{"compound": "TiNbH4", "space_group": "R-3m, No. 166", "system": "neutral V_{Ti} defect, 24-atom supercell, referenced to the pure elements", "method": "GGA-PBEsol", "energy of formation [eV]": 2.52}
{"compound": "NiZnAl4", "space_group": "I422, No. 97", "method": "GGA-PBEsol", "lattice parameter a [Å]": 6.048, "c-axis length [Å]": 4.780}
{"compound": "ordered Hf0.5Ti0.5GeSi", "space_group": "F222, No. 22", "method": "DFT-LDA", "DOS near EF (about ±0.4 eV) [states/eV per atom]": 0.358}
{"compound": "ordered GaTe0.5Se0.5", "system": "nanosheet", "method": "GGA-PBE", "remark": "doubtful", "EA [eV]": 4.34}
{"compound": "In2AlAs2Sb", "space_group": "Imm2, No. 44", "method": "SevenNet-l3i5 (machine-learned potential)", "shear modulus (VRH average) [GPa]": 20.43, "Hill-averaged Young's modulus [GPa]": 53.92, "Poisson's ratio (Hill)": 0.319, "Vickers hardness HV from an empirical formula [GPa]": 3.085, "longitudinal wave velocity of the polycrystalline aggregate [km s⁻¹]": 3.961, "polycrystalline transverse sound velocity [km s⁻¹]": 2.041}
{"compound": "AuAgTe4", "space_group": "P2/c", "system": "neutral Ag-on-Au antisite, 24-atom cell", "method": "GGA-PBEsol", "average displacement of first-nearest-neighbor atoms away from the defect site [Å]": 0.048, "maximum host-atom displacement [Å]": 0.058}
{"compound": "B19 TiPd", "system": "(100) surface plane, thickness t = 11.5 Å", "method": "GGA-PBE", "mean nearest-neighbour distance [Å]": 2.690, "geometric slab thickness excluding atomic radii [Å]": 9.113, "min. internuclear distance [Å]": 2.658}
{"compound": "ordered MgSn0.5Si0.5O3", "space_group": "R3, No. 146", "system": "neutral Si_{Mg} defect (site 2 of 2), simulation box of 40 atoms", "method": "GGA-PBEsol", "average displacement of first-nearest-neighbor atoms away from the defect site [Å]": 0.074, "maximum host-atom displacement [Å]": 0.411}
{"compound": "Janus PtSSe", "space_group": "P3m1, No. 156", "system": "nanosheet, 2-layer stack", "method": "PBE+D3(BJ)", "remark": "doubtful", "EA [eV]": 4.24}
{"compound": "Li2SnN2", "space_group": "P-3m1", "method": "MACE-MPA-0 (machine-learned potential)", "mean atomic volume [Å³ per atom]": 10.4}
{"compound": "Ti4Al2CN", "space_group": "P-3m1, No. 164", "system": "(10-10) surface plane, thickness t = 7.8 Å", "method": "DFT-LDA", "DOS near EF (about ±0.2 eV) [states/eV per atom]": 0.734}
{"compound": "ordered In0.8Ga0.2P", "space_group": "R3m, No. 160", "system": "(11-20) surface plane, thickness t = 8.2 Å", "method": "r²SCAN+D3(BJ)-ATM", "ionization energy [eV]": 5.48}
{"compound": "BaHCl", "system": "(100) film, about 9 Å thick, with Sr for the outermost Ba", "method": "PBE+D3(BJ)", "EA [eV]": 1.64}
{"compound": "Cs2TaCl6", "space_group": "Fm-3m, No. 225", "system": "(111) surface plane, thickness t = 12.3 Å", "method": "PET-OMat-S (machine-learned potential)", "E_surf [J/m2]": 0.05}
{"compound": "titanium monoselenide", "system": "slab cut parallel to the (100) plane, roughly 10 angstroms thick", "method": "vdW-DF2", "E_vac − EF [eV]": 4.79}
{"compound": "rutile tin dioxide", "space_group": "P42/mnm, No. 136", "system": "(100) surface plane, thickness t = 4.8 Å", "method": "PW91", "calculated VBM–CBM gap [eV]": 1.43, "measured": "bulk SnO2 (rutile, P42/mnm): band gap = 3.8 eV (powder, UV-vis-NIR diffuse reflectance)"}
{"compound": "HfWFe4", "space_group": "P63mc, No. 186", "method": "PET-OMat-S (machine-learned potential)", "mean atomic volume [Å³ per atom]": 13.0}
{"compound": "L12 AgPt3", "system": "(111) surface plane, thickness t = 4.5 Å", "method": "GGA-PBEsol", "DOS near EF (about ±0.2 eV) [states/eV per atom]": 1.271}
{"compound": "B20 MnSi", "space_group": "P213", "method": "GGA-PBEsol", "DOS near EF (about ±0.2 eV) [states/eV per atom]": 0.683, "spin polarization ratio near the Fermi energy [%]": -36.50, "largest atomic spin magnetic moment [μB]": 0.933, "measured": "ordered moment = 0.4 μB (cubic B20, for Mn, 0 K)"}
{"compound": "ordered HfS1.5Se0.5", "space_group": "Cm, No. 8", "system": "nanosheet, 2-layer stack", "method": "HSE", "ionization energy [eV]": 6.47}
{"compound": "Ca3Au", "space_group": "Pnma, No. 62", "system": "(100) surface plane, thickness t = 7.8 Å", "method": "DFT-LDA", "E_vac − EF [eV]": 2.66}
{"compound": "hafnium oxide", "space_group": "Pca21, No. 29", "system": "(100) surface plane, thickness t = 7.9 Å", "method": "HSE06@PBE", "calculated VBM–CBM gap [eV]": 5.86, "measured": "bulk HfO2 (monoclinic, P21/c): band gap = 6.0 eV (approximate)"}
{"compound": "orthorhombic MgSiN2", "space_group": "Pna21", "system": "(010) surface, 13.0 Å film", "method": "PET-OMat-S (machine-learned potential)", "E_surf [J/m2]": 1.95}
{"compound": "CuAu-type NaBi", "system": "(110) surface plane, thickness t = 12.0 Å", "method": "r²SCAN", "remark": "doubtful: it includes the strain energy of another functional's geometry", "E_surf [J/m2]": 0.33}
{"compound": "AuAg", "space_group": "R-3m, No. 166", "system": "Zn_{Au} defect, 6.25% Zn doping", "method": "GGA-PBE", "DOS near EF (about ±0.4 eV) [states/eV per atom]": 0.281}
{"compound": "diamond (carbon)", "system": "neutral Li_{i} defect, 32-atom supercell, referenced to the pure elements", "method": "GGA-PBE", "energy of formation [eV]": 8.32}
{"compound": "WN", "space_group": "P63mc", "system": "(10-10) surface, 7.5 Å film", "method": "GGA-PBEsol", "E_vac − EF [eV]": 4.44, "measured": "WN (phase not stated): work function = 5 eV"}
{"compound": "CaH2O2", "space_group": "P-3m1", "system": "sheet, 3 layers", "method": "r²SCAN+D3(BJ)", "ionization energy [eV]": 5.09}
{"compound": "ordered Hf0.5Ti0.5C", "space_group": "R-3m, No. 166", "system": "neutral V_{C} defect, 28-atom supercell, referenced to the pure elements", "method": "GGA-PBE", "energy of formation [eV]": 0.92}
{"compound": "FeCoNi2", "space_group": "Pmmm, No. 47", "system": "(110) surface plane, thickness t = 6.0 Å", "method": "r²SCAN", "DOS near EF (about ±0.2 eV) [states/eV per atom]": 0.724, "spin polarization ratio near the Fermi energy [%]": -62.63, "largest atomic spin magnetic moment [μB]": 3.088}
{"compound": "zirconium ruthenium phosphide", "space_group": "Pnma, No. 62", "system": "As_{P} defect, 25% As doping", "method": "r²SCAN", "DOS near EF (about ±0.4 eV) [states/eV per atom]": 0.524}
{"compound": "L12 LuGa3", "system": "neutral Ga_{Lu} defect, in the gallium-rich limit, using a cell of 32 atoms", "method": "GGA-PBEsol", "energy of formation [eV]": 0.83}